Li2SnO3 in C2/m by HSE06 hybrid DFT -> average volume per atom 9.9 Å3/atom
LiW3O9 in P4/mmm by r2SCAN meta-GGA -> average volume per atom 13.0 Å3/atom
BaHgCl2F in I4/mmm by r²SCAN+rVV10 -> average volume per atom 24.2 Å3/atom
TlCuI2 in I-4m2 by r²SCAN+rVV10 -> average volume per atom 31.7 Å3/atom
Ba4AlSi3 in C2/m by r2SCAN meta-GGA -> average volume per atom 33.2 Å3/atom
CsTlBi2S4 in R-3m by r²SCAN+rVV10 -> average volume per atom 28.4 Å3/atom
MgIr2Al in Fm-3m by r2SCAN meta-GGA -> average volume per atom 13.9 Å3/atom
HBO2 in P2_1 by r²SCAN+rVV10 -> average volume per atom 6.8 Å3/atom; vs measured: HBO2 (P21/c): volume 8.88 Å³/atom (diffraction)
Mg2RuH6 in R-3 by r²SCAN+rVV10 -> average volume per atom 8.0 Å3/atom
Th2PtGe2 in P6_3mc by r2SCAN meta-GGA -> average volume per atom 24.5 Å3/atom
cubic Rb2Se by r²SCAN+rVV10 -> average volume per atom 42.3 Å3/atom; vs measured: volume 42.97 Å³/atom (diffraction)
BaBi2 in Cmcm by r²SCAN+rVV10 -> average volume per atom 36.7 Å3/atom